DFT results

We ran PBE on α-PbO2-type tin dioxide [No. 60] and found that its calculated band gap is 1.13 eV. As measured, SnO2 (Pbcn) has a band gap of 3.74 eV (film, optical transmission).